orthorhombic barium bromide (Pnma, No. 62), at 8 GPa / PBEsol / static dielectric constant: 8.1
Na2CdPb (F-43m) / PET-OMat-S (machine-learned potential) / formation energy: -0.14 eV/atom
hexagonal Au5Ba (P6/mmm, No. 191), +1.5% uniaxial strain along [1-100] / r2SCAN / lattice constant a: 5.874 Å / density: 13.94 g/cm³ / mean distance to the nearest neighbour: 2.910 Å / shortest distance from Au to its first shell of neighbours: 2.820 Å / longest distance from Au to its first shell of neighbours: 2.937 Å / mean transverse strain: -0.693 % [measured: unstrained Au5Ba (P6/mmm): a = 5.69, c = 4.542 Å (diffraction)]
Li5Ti2Ni5O12 (C2) / PBE+U / largest spin moment on one atom: 1.760 μB
orthorhombic Ag3Co3Ga2 (Pmmm, No. 47) / RPBE / theoretical band gap: 0.00 eV
monoclinic ordered W0.125Mo0.875N (Cm, No. 8), at 9 GPa / revPBE / volume: 10.0 Å³/atom
MgSnGe2O4 (Cm) / rev-vdW-DF2 / hole mass (harmonic mean over directions): 1.566 m_e
ReMoSSe3 (P3m1) / rVV10 / density of states within about 0.2 eV of the Fermi level: 0.605 states/eV per atom / spin polarisation near the Fermi level: 4.20 %
orthorhombic lithium indium oxide (Pna2_1, No. 33), at 4 GPa / MACE-MPA-0 (machine-learned potential) / volume: 12.7 Å³/atom
tetragonal Si2TaZr (P4/mmm, No. 123) / r²SCAN+rVV10 / density of states within about 0.2 eV of the Fermi level: 0.482 states/eV per atom / mean Fermi velocity: 5.041 10⁵ m/s
monoclinic GeO8Si2Zr (C2, No. 5) / r2SCAN (remark: doubtful) / hole mass (harmonic mean over directions): 3.271 m_e
Pd3Co3Si2Ge (Pm), +6.75% shear strain between [001] and [010] / LDA / magnetic moment: 0.17 μB/atom